| compound | space group | system | experiment | functional | remark | result |
|---|---|---|---|---|---|---|
| PtNiO$_{4}$ | No. 164 | periodic 2/2 multilayer | - | rVV10 | - | formation energy -0.65 eV/atom |
| UAsS | No. 129 | - | ordered moment 1.2 μB (ZrSiS type, for U) | OFR2 | - | density of states within about 0.4 eV of the Fermi level 1.236 states/eV per atom; spin polarisation near the Fermi level 73.41 %; largest spin moment on one atom 2.178 μB |
| WMnP$_{2}$ | No. 194 | - | - | PBEsol+DMFT | - | largest lasting moment of a d shell in the paramagnet 1.360 μB; largest instantaneous moment of a d shell 2.260 μB; mass enhancement of the quasiparticles 3.102 |
| In$_{2}$Cu$_{2}$Au$_{2}$NiCo | No. 115 | periodic 1/1 multilayer | - | DFT-PBEsol | not the ground state | volume 14.5 Å³/atom |
| CsRbAgCuTe2 | P3m1 | 1 + 1 superlattice | - | PET-MAD-S 1.6 (machine-learned potential) | - | elastic Debye temperature 179.8 K |
| B2 MnNi | - | - | - | PET-OMat-S (machine-learned potential) | - | bulk modulus 162 GPa |
| NiCoSi$_{2}$ | No. 4 | - | - | DFT-PBEsol | - | volume 10.8 Å³/atom |
| NiRh$_{2}$ScC | No. 123 | - | - | RPA@r2SCAN | - | formation energy -0.40 eV/atom |
| ordered In$_{2}$Se$_{0.5}$S$_{0.5}$ | No. 38 | - | - | DFT-PBEsol | - | density of states within about 0.4 eV of the Fermi level 0.293 states/eV per atom |
| NbTi | No. 164 | periodic 2/2 multilayer | - | DFT-PBEsol | - | density of states within about 0.4 eV of the Fermi level 1.363 states/eV per atom |
| ordered BaZr$_{0.5}$Ti$_{0.5}$O$_{3}$ | No. 99 | periodic 2/2 multilayer | - | DFT-r2SCAN | doubtful | hole mass (harmonic mean over directions) 1.544 m_e |
| Y$_{2}$La$_{2}$PTeSe$_{2}$ | No. 10 | periodic 2/2 multilayer | - | DFT-PBEsol | - | volume 26.2 Å³/atom |
| K$_{6}$OS$_{2}$ | No. 164 | - | - | DFT-r2SCAN | - | electron effective mass 0.38 m_e |
| Ir$_{7}$Ni$_{4}$Co | No. 65 | - | - | DFT-PBEsol | - | density 18.00 g/cm³; mean distance to the nearest neighbour 2.545 Å; lattice constant a 5.233 Å; lattice constant b 15.60 Å; lattice constant c 3.705 Å; mean distance from Ni to its 12 nearest neighbours 2.592 Å |
| ordered NiPdGe$_{0.5}$Si$_{0.5}$ | No. 99 | periodic 1/1 multilayer | - | MS2 | doubtful: it includes the strain energy of another functional's geometry | formation energy -0.33 eV/atom |
| InZrHfMg | No. 51 | periodic 1/1 multilayer | - | PET-OMAD-S (machine-learned potential) | - | bulk modulus 83 GPa |
| CuCd5 | P4/mmm | - | - | DFT-r2SCAN | - | density 8.765 g/cm³; mean distance to the nearest neighbour 2.928 Å; lattice constant a 3.099 Å; lattice constant c 12.34 Å; mean distance from Cu to its 12 nearest neighbours 2.871 Å |
| Si$_{4}$N$_{4}$SO | No. 8 | - | - | DFT-r2SCAN | - | electron effective mass 0.76 m_e |
| Zn$_{2}$PtY$_{3}$ | No. 123 | - | - | DFT-r2SCAN | - | formation energy -0.73 eV/atom |
| Nb6CoRh | Pm-3 | 1 + 1 superlattice | - | SevenNet-0 (machine-learned potential) | - | shear modulus (Hill average) 47.33 GPa; Young's modulus (Hill average) 131.7 GPa; highest zone-centre vibration of the computed cell 214.0 cm⁻¹; Poisson's ratio (Hill average) 0.391; longitudinal speed of sound in a polycrystal 5.477 km/s; transverse speed of sound in a polycrystal 2.319 km/s |
| zinc metasilicate | No. 161 | - | - | DFT-r2SCAN | - | electron effective mass 0.34 m_e |
| BaSrAu2Si2 | P-6m2 | 3 + 3 superlattice | - | MS-PBEl | - | density of states within about 0.4 eV of the Fermi level 0.552 states/eV per atom |
| EuFCl | P4/nmm | - | - | DFT-PBEsol | - | largest spin moment on one atom 6.672 μB |
| HgMg$_{2}$As$_{2}$ | No. 156 | - | - | DFT-PBEsol | - | formation energy -0.35 eV/atom |
| beta-molybdenum digermanide | - | - | MoGe2 (Pnma): volume 15.65 Å³/atom (diffraction) | DFT-PBEsol | - | volume 14.9 Å³/atom |
| HgGeS | Pmmn | - | - | DFT-r2SCAN | doubtful: it relaxed to a cell whose proportions differ from the given one's by over 8% | formation energy -0.12 eV/atom |
| ordered Hf$_{0.5}$Zr$_{0.5}$GeSe$_{4}$ | No. 82 | - | - | DFT-r2SCAN | - | density of states within about 0.4 eV of the Fermi level 0.236 states/eV per atom |
| Pt2Mo-type MoNi2 | Immm | - | - | DFT-HSE06 | - | formation energy 0.06 eV/atom |
| ordered Sn$_{0.5}$Si$_{0.5}$O$_{2}$ | No. 119 | - | - | SevenNet-l3i5 (machine-learned potential) | - | highest zone-centre vibration of the computed cell 806.9 cm⁻¹ |
| ordered Zr$_{0.5}$Ti$_{0.5}$Si$_{2}$ | No. 12 | periodic 2/2 multilayer | - | DFT-r2SCAN | - | density of states within about 0.4 eV of the Fermi level 0.272 states/eV per atom |
| ordered Sn$_{0.5}$Ge$_{0.5}$Se$_{0.25}$S$_{0.25}$Te$_{0.5}$ | No. 7 | periodic 2/2 multilayer | - | DFT-HSE06 | - | calculated band gap 0.70 eV |
| SnZnS2 | - | sheet, two layers, turned 180°, S over S | - | rVV10 | - | density of states within about 0.2 eV of the Fermi level 0.313 states/eV per atom; binding energy of the two layers 0.429 J/m² |